Q: What does DFT (PBEsol) give for a sheet of TiVSnS6 (-1% biaxial strain in its plane)?
A: The work function is 5.83 eV.

Q: What does PBE+D3 give for zinc-blende mercury selenide (remark: without LO-TO splitting)?
A: The highest zone-center phonon is 128 cm⁻¹.
In the lab, it shows a highest zone-centre phonon of 133 cm⁻¹ (90 K, Raman scattering).

Q: What does DFT (PBE) give for VWO5 in Pmm2 (biaxial ε_∥ = +3%, (001) plane)?
A: The volume is 13.6 Å³ per atom.

Q: What does DFT (r2SCAN) give for Ta2W2Ge3Si5 in Pm (under uniaxial strain of +1.2% in the [001] direction)?
A: The longest distance from Ge to its first shell of neighbours is 2.769 Å and the mean transverse strain is -0.141 %.

Task: estimate the DFT (PBE) result for Mg5Hg3S4Se4 in R3m (biaxial ε_∥ = -1.5%, (0001) plane).
Answer: lattice constant a 4.144 Å, lattice constant c 83.59 Å, density 4.679 g/cm³, mean distance to the nearest neighbour 2.540 Å, shortest distance from Mg to its first shell of neighbours 2.463 Å and longest distance from Mg to its first shell of neighbours 2.596 Å

Q: What does DFT (PBEsol) give for ZrBeSi in P63/mmc (-2% biaxial strain in the (11-20) plane)?
A: The strain normal to the (11-20) plane is 0.867 %.

Task: estimate the LAK result for TiTa2W3 in P2/m (biaxial ε_∥ = -1.2%, (100) plane).
Answer: density of states within about 0.2 eV of the Fermi level 0.832 states/eV per atom

Q: What does DFT (PBEsol) give for TaPtAl2 in Pmc21?
A: The density is 11.44 g/cm³, the mean distance to the nearest neighbour is 2.710 Å, the lattice constant a is 4.526 Å, the lattice constant b is 5.674 Å, the lattice constant c is 4.861 Å and the mean distance from the Ta site to its 12 nearest neighbours is 2.814 Å.

Task: estimate the PET-OMAD-S (machine-learned potential) result for tantalum pentoxide (Ta2O5) in Pmmn (biaxial ε_∥ = -2.25%, (100) plane).
Answer: volume 13.4 Å³ per atom
When unstrained Ta2O5 (Pmmm) is measured, the volume is 12.73 Å³/atom (diffraction).

Task: estimate the DFT (r2SCAN) result for GaAl2As3 in P3m1 (+1% biaxial strain in the (11-20) plane).
Answer: strain normal to the (11-20) plane -0.530 %

Q: What does AM05 give for SnFCl in P4/nmm (keeping the PbFCl lattice) (remark: without LO-TO splitting)?
A: The highest zone-center phonon is 283 cm⁻¹.

Task: estimate the DFT (PBEsol) result for CsCl-type iron monoaluminide.
Answer: magnetic moment 0.36 μB per atom